Crystal	Space group	Theory	Atomic volume [Å3/atom]	lab value
GeV4S8	#216	r²SCAN	18.1	-
Al2Th	#227	r²SCAN	21.6	Al2Th (P6/mmm): volume = 23.13 Å³/atom (diffraction)
FeTc2Si	#225	r²SCAN	12.8	-
Nb2Co3Ga	P63/mmc	r²SCAN	13.7	-
Ti3Co2Ga3	P63/mcm	PBEsol	13.8	-
Th2N2Te	#139	r²SCAN	22.2	volume = 21.81 Å³/atom (diffraction)
NaIO3 (sodium iodate)	#62	r²SCAN	14.8	volume = 14.94 Å³/atom (diffraction)
Heusler AlHfPd2	#225	r²SCAN	16.2	-
Zn2BiLi3O6	#12	r²SCAN	10.1	-
Rb2PbSe2O6	#166	r2SCAN+rVV10	18.5	-
InPtNb6	#200	r²SCAN	17.9	-
SnInTe	#166	r2SCAN+rVV10	35.8	-
La3CaH8	#221	r²SCAN	14.7	-
tetragonal Nb5Ge3	-	r²SCAN	16.8	-
VTi3Se6	#148	r²SCAN	20.6	-
RbBa2I5	P21/c	r²SCAN	45.6	-
Co5MnTi2B2	#127	r²SCAN	10.5	-
Ba2HBr2F	P4/nmm	r²SCAN	25.5	-
RbN2	#71	r²SCAN	21.7	-
Sc5O7	#12	r²SCAN	10.9	-
TaZnO3	#2	r²SCAN	13.7	-
Pd3SrSi	#129	r²SCAN	18.9	-
In5P3S3	#8	r2SCAN+rVV10	26.0	-
Ni2MgO3	#139	r²SCAN	9.1	-
CrTiC2	#166	PBEsol	8.9	-
Y2OSe2	C2/m	r²SCAN	24.4	-
Ba4OF6	P42/nmc	r²SCAN	21.5	-
α-boron suboxide	-	r²SCAN	7.3	volume = 7.37 Å³/atom (diffraction)
Ca2NI	R-3m	r2SCAN+rVV10	22.4	-
V3Mn2O8	#12	r²SCAN	10.7	-
AlCrB	#63	r²SCAN	10.1	-
Ga2Co3Mn3	#47	r²SCAN	12.8	-